cubic IrAsTe [P2$_1$3, cubic] by M11 → theoretical band gap 6.02 eV
orthorhombic NbWIrCu [Pmm2, orthorhombic] by DFT-HSE06 → theoretical band gap 0.00 eV
zinc-blende aluminum phosphide, strained +4.5% in shear between [110] and [001] by DFT-HSE06 → theoretical band gap 2.06 eV; vs measured: unstrained AlP (F-43m): band gap = 2.45 eV (300 K, indirect)
monoclinic Ni$_3$Cu$_2$Ga [P2/m, monoclinic] by DFT-HSE06 (remark: doubtful: it relaxed to a cell whose proportions differ from the given one's by over 8%) → theoretical band gap 0.00 eV
tetragonal NiZnAl [P4$_2$/mmc, tetragonal] by DFT-HSE06 → theoretical band gap 0.00 eV
orthorhombic TaVGa [Imma, orthorhombic], (100)-plane biaxial strain: -1% by DFT-PBEsol → theoretical band gap 0.00 eV
tetragonal K$_2$HgSiS$_4$ [I-42m, tetragonal] by DFT-HSE06 → theoretical band gap 1.99 eV
KRbAl2Se4 [Pm], on the lattice of KRbAl2S4 by TASK → theoretical band gap 4.97 eV
tetragonal Nb$_2$Al [I4/mmm, tetragonal] by DFT-HSE06 → theoretical band gap 0.00 eV; vs measured: Nb2Al (P42/mnm): band gap = 0 eV (a metal, no gap)
trigonal Sc$_2$CuGa$_3$ [P3m1, trigonal], lattice fixed to that of Sc$_2$AuGa$_3$ by DFT-PBEsol → theoretical band gap 0.00 eV
cubic magnesium hexafluorotitanate (MgTiF$_6$) [Fm-3m, cubic] by DFT-r2SCAN → theoretical band gap 5.19 eV
zinc-blende indium nitride, pressure: 7.5 GPa by vdW-DF3-opt2 → theoretical band gap 0.00 eV; vs measured: InN (zincblende, F-43m) at ambient pressure: band gap = 0.61 eV (direct)
tetragonal LaScPt$_2$Zn [I-4m2, tetragonal], (001)-plane biaxial strain: +3% by AM05 → theoretical band gap 0.00 eV
CdInGaSe2Te2 [C2] by HISS → theoretical band gap 2.07 eV
tetragonal MnBeZn$_2$O$_4$ [I-42m, tetragonal] by GW (G0W0@r²SCAN) → theoretical band gap 2.14 eV
rhombohedral lithium hafnium chloride (Li$_2$HfCl$_6$) [R-3, rhombohedral], [11-20] axis strained uniaxially by -1% by DD-r²SCANH → theoretical band gap 7.33 eV